We ran PBE0 on RaLu$_2$O$_4$ (#63) and found that its electronic permittivity is 3.89, its lowest optical vibration at Γ is 46 cm⁻¹ and its highest vibration at Γ, with the longitudinal shift is 596 cm⁻¹.
We ran r²SCAN on ThIr3B2 (P6/mmm) and found that its formation energy is -0.75 eV/atom.
In experiments on KHgAs (P63/mmc), the volume is 29.24 Å³/atom (diffraction). When KHgAs (#194) is calculated with r2SCAN+rVV10, the volume is 29.0 Å³/atom.
When Fe$_7$Ni$_5$(001) (#123) is calculated with r²SCAN, the surface energy is 2.43 J/m2.
We ran HSE06 on LiSnF3 (P21/c) and found that its calculated least direct gap is 3.97 eV.
We ran r2SCAN+rVV10 on YNi2Si2 (I4/mmm) and found that its bulk modulus is 149 GPa.
When BaZnO$_2$ (#152) is calculated with HSEsol, the electronic permittivity is 3.65, the lowest optical vibration at Γ is 75 cm⁻¹ and the highest vibration at Γ, with the longitudinal shift is 653 cm⁻¹.
We ran r²SCAN on ScVCl$_6$ (#163) (remark: the magnetic order is undecided) and found that its net magnetic moment is 0.00 μB/atom.